{"formula": "CsSrI₃", "sg": "Pm-3m, No. 221", "xc": "DFT (PBEsol)", "mean electron mass [m_e]": 0.33}
{"formula": "V₂Bi₂Al₂O₉", "sg": "Pbam, No. 55", "xc": "DFT (r2SCAN)", "net moment [μB/atom]": 0.00}
{"formula": "Ti₃TaSi₈", "sg": "Cm, No. 8", "xc": "PET-MAD-S 1.6 (machine-learned potential)", "energy of formation [eV/atom]": -0.50}
{"formula": "In₆AlGaSe₈", "sg": "Amm2, No. 38", "xc": "DFT (r2SCAN)", "hole mass (harmonic mean over directions) [m_e]": 0.439}
{"formula": "α-MnTe", "sg": "P6₃/mmc, No. 194", "xc": "DFT (PBE)", "volume [Å³/atom]": 23.6, "expt.": "volume = 25.08 Å³/atom (diffraction)"}
{"formula": "GaAlSb2", "sg": "P3m1", "xc": "DFT (LDA)", "elastic constant C33 [GPa]": 121.4, "elastic constant C44 [GPa]": 25.67}
{"formula": "GeSi2O6", "sg": "C2", "xc": "HSE06@PBE", "computed smallest direct gap [eV]": 6.478}
{"formula": "Ag5CuSn2", "sg": "Pmm2", "case": "-3% biaxial strain in the (010) plane, other dimensions held", "xc": "DFT (PBE)", "density of states within about 0.2 eV of the Fermi level [states/eV per atom]": 0.268, "mean in-plane stress, positive in tension [GPa]": -6.574}
{"formula": "K₄ZnBiAs", "sg": "R3m, No. 160", "case": "-0.5% biaxial strain parallel to (10-10)", "xc": "DFT (r2SCAN)", "volume [Å³/atom]": 40.3}
{"formula": "RuCo₃PtSi₁₀", "sg": "Imm2, No. 44", "xc": "rSCAN", "density of states within about 0.4 eV of the Fermi level [states/eV per atom]": 0.353}
{"formula": "MnPtAs", "sg": "F-43m, No. 216", "case": "ferromagnetically ordered", "xc": "DFT (PBEsol)", "net moment [μB/atom]": 1.33}
{"formula": "KCuH₂S₂", "sg": "P-4m2, No. 115", "case": "at p = 8 GPa", "xc": "PBE+D3(BJ)", "computed band gap [eV]": 0.00}